Crystal; Symmetry; Case; Functional; Remark; Result; measured
Al4GaSb5; Imm2, No. 44; +2% strain along the [010] axis, no transverse cell relaxation; PBEsol; doubtful; average electron effective mass 0.16 mₑ; -
Zr3C; R-3c; -; PBEsol; -; V/N 18.4 A^3/atom; -
GaLuO3; P63/mmc, No. 194; -; PBEsol; -; ΔH_f -2.75 eV per atom; -
ZrCo2Si2; I4/mmm, No. 139; [110] axis strained uniaxially by -2.25%; LDA; -; softest optical mode frequency at q = 0 (negative if unstable) 174.7 1/cm; -
NbLiNCl; P-6m2, No. 187; at 3 GPa; PBE; -; D(E) averaged from about 0.2 eV below to about 0.2 eV above E_F 0.499 states/eV per atom; -
Zn4MgO5; R3m, No. 160; at 5 GPa; MACE-MPA-0+D3(BJ) (machine-learned potential); -; V/N 11.7 A^3/atom; -
ReMo3S6Se2; P-6m2, No. 187; [1-100] axis strained uniaxially by +1.5%; PBE+D3(BJ); -; average Poisson strain -0.296 %; -
Al2V4CO; P-3m1, No. 164; -; PBEsol; -; ΔH_f -0.82 eV per atom; -
Pd2Ir2GeSi3; Pm; -; vdW-DF-cx; -; calculated bandgap energy 0.00 eV; -
rock-salt mercury sulfide; Fm-3m, No. 225; -; HSE06; -; calculated bandgap energy 0.00 eV; HgS (trigonal): band gap 2.0 eV (approximate value)
Al5NiTi2; P2, No. 3; -; EAM (force field); -; "Hill shear modulus 32.93 GPa; E_VRH 85.30 GPa; isotropic Poisson ratio (VRH) 0.295; polycrystalline longitudinal sound velocity 5.544 km s⁻¹; isotropic aggregate V_S 2.990 km s⁻¹; Debye temperature from elastic constants 391.9 K"; -
WCuO3; Pm-3m, No. 221; -; PBE+U; -; V/N 11.8 A^3/atom; -
chromium(II,III) fluoride; C2/c, No. 15; [010] axis strained uniaxially by -1.5%; PBE; -; "a 8.072 angstrom; unit-cell edge length b 7.404 angstrom; lattice constant c 7.221 angstrom; mass density 3.588 g cm⁻³; average nearest-neighbor distance 1.935 angstrom; shortest Cr–X distance (X in the first shell) 1.912 angstrom"; Cr2F5 (C2/c): a = 7.753, b = 7.523, c = 7.448 Å (2 K, neutron powder diffraction, on the paper's own axes)
FeSiAs; F-43m; -; LDA; -; "D(E) averaged from about 0.2 eV below to about 0.2 eV above E_F 0.677 states/eV per atom; Fermi velocity averaged over the Fermi surface 3.885 10⁵ m/s"; -
γ-stannous fluoride; -; +4.5% strain along the [001] axis, no transverse cell relaxation; PBEsol; -; "hole effective mass (harmonic mean over directions) 1.605 mₑ; strain energy 1.925 meV per atom; stress along the uniaxial loading direction (positive for tension) 1.242 GPa"; -
Ti2Pb3S7; I4/mmm, No. 139; in the unit cell of Pb3Zr2S7; PBEsol; -; "average nearest-neighbor distance 2.589 angstrom; average distance from the Ti site to its 6 nearest neighbors 2.446 angstrom"; -
Ti2NaCP; P4mm, No. 99; -; PET-OMAD-S (machine-learned potential); -; V/N 18.8 A^3/atom; -
4H-zinc sulfide; -; -; SevenNet-l3i5 (machine-learned potential); -; V/N 20.3 A^3/atom; volume 19.81 Å³/atom (4-layer polytype, diffraction)
La2Bi; I4/mmm; +2.25% biaxial strain in the (001) plane, other dimensions held; LDA; -; D(E) averaged from about 0.2 eV below to about 0.2 eV above E_F 1.429 states/eV per atom; -
TaNb3As2Bi2; Pmm2, No. 25; -; r2SCAN; -; ΔH_f -0.15 eV per atom; -
PbCdCs2Br6; Fm-3m, No. 225; +2% isotropic strain within the (001) plane; PBEsol; -; "mass density 4.713 g cm⁻³; average nearest-neighbor distance 3.025 angstrom; shortest Br–X distance (X in the first shell) 2.691 angstrom; longest center-to-vertex distance in the Br coordination polyhedron 2.983 angstrom; strain perpendicular to the (001) plane -1.018 %"; -
PtRu; R-3m, No. 166; +1% isotropic strain within the (0001) plane; PBEsol; -; V/N 14.3 A^3/atom; -
V2LiO4 spinel; -; Imma input geometry; PBEsol; doubtful: it includes the strain energy of another functional's geometry; ΔH_f -2.33 eV per atom; -
Zr2ScC3; I4/mmm, No. 139; +3% isotropic strain within the (110) plane; LDA; -; V/N 12.9 A^3/atom; -
LuAP; R-3, No. 148; -; SevenNet-0 (machine-learned potential); -; ΔH_f -3.29 eV per atom; -
AlRuBi2O6; P4/mmm, No. 123; -; PBE; -; "mass density 9.018 g cm⁻³; average nearest-neighbor distance 2.075 angstrom; a 3.887 angstrom; lattice constant c 7.826 angstrom; average distance from the Ru site to its 6 nearest neighbors 1.972 angstrom"; -
Ta2Se5; Cmmm; -; PBE; -; ΔH_f -0.39 eV per atom; -
GeC5Si2; Cm, No. 8; [100] axis strained uniaxially by -1%; PBE; -; V/N 9.6 A^3/atom; -
Be2KBO3F2; R-3c, No. 167; [0001] axis strained uniaxially by -1.2%; PBEsol; -; "strain energy 0.260 meV per atom; stress along the uniaxial loading direction (positive for tension) -0.299 GPa"; -
Sc2InAlN4; Cm; at 10 GPa; RPBE; -; average electron effective mass 0.53 mₑ; -
InAuSr4N2; Amm2, No. 38; -; PBE; -; V/N 25.3 A^3/atom; -
zinc-blende beryllium sulfide; F-43m, No. 216; -; GW (G0W0 from PBE); -; calculated lowest direct band-gap energy E_dir 7.284 eV; -